Crystal	Symmetry	Case	Method	Remark	Result	measured
titanium orthosilicate	F4̄3m, no. 216	-	DFT-PBE	-	volume 20.9 Å³/atom	-
In6TeSSe4	Cm	-3.6% biaxial strain in the (001) plane	PBE+D3(BJ)	-	energy relative to the unstrained cell 13.45 meV/atom; mean in-plane stress, positive in tension -2.171 GPa	-
Pt₃Fe	P4/mmm, no. 123	+0.8% uniaxial strain along [100]	MEAM (force field)	-	volume 14.2 Å³/atom	unstrained Pt3Fe (Pm-3m): volume 14.42 Å³/atom (diffraction)
RuCoCu₄Al₆	P2/m, no. 10	at 1.5 GPa	DFT-PBEsol	-	volume 13.4 Å³/atom	-
PdPtS₂	C2/m, no. 12	-	PBE+D3(BJ)	-	volume 17.1 Å³/atom	-
PtPdAu₂	P2/m, no. 10	-0.75% uniaxial strain along [100]	PET-MAD-S 1.6 (machine-learned potential)	-	energy relative to the unstrained cell 0.253 meV/atom; uniaxial stress, positive in tension -0.697 GPa	-
Cd₃Zn₃SSe₅	P3m1, no. 156	-	DFT-PBEsol	-	elastic constant C13 40.13 GPa; elastic constant C33 108.0 GPa; elastic constant C44 16.32 GPa; Poisson's ratio (Hill average) 0.348; longitudinal speed of sound in a polycrystal 3.969 km/s; transverse speed of sound in a polycrystal 1.917 km/s	-
ordered Sn₀.₈Si₀.₂Se₂	P3̄m1, no. 164	-	DFT (LDA)	doubtful: the gap is so narrow that the bands may be crossed or inverted	calculated smallest direct gap 0.576 eV	-
Sb3AsSe3	R3m	-1.2% uniaxial strain along [1-100]	r2SCAN+rVV10	doubtful	mean electron effective mass 1.88 m_e	-
AlBN₂	Cm, no. 8	at 12 GPa	HSE06@PBE	-	calculated smallest direct gap 3.876 eV	-
InAu₂Sb	P6̄m2, no. 187	on the lattice of InCu2Sb	DFT-r2SCAN	-	density of states within about 0.2 eV of the Fermi level 0.253 states/eV per atom; mean Fermi velocity 10.24 10⁵ m/s	-
ordered NbMoS₀.₅Se₃.₅	P3m1, no. 156	+1.6% uniaxial strain along [1-100]	PBE+rVV10L	-	density of states within about 0.4 eV of the Fermi level 0.383 states/eV per atom	-
YSc₃AlN₅	Cm, no. 8	-	DFT-PBEsol	doubtful: the gap is so narrow that the bands may be crossed or inverted	calculated band gap 0.14 eV	-
Ag₃In₃GaSb	Pm, no. 6	-	PET-MAD-S 1.6 (machine-learned potential)	-	lowest optical phonon at the zone centre (negative if imaginary) 34.17 cm⁻¹	-
PbTiN2	R-3m	at 8 GPa	DFT-PBE	-	density of states within about 0.2 eV of the Fermi level 0.144 states/eV per atom	-
Nb₂W₂Mo	I4/mmm, no. 139	-	DFT (LDA)	-	density of states within about 0.2 eV of the Fermi level 0.530 states/eV per atom	-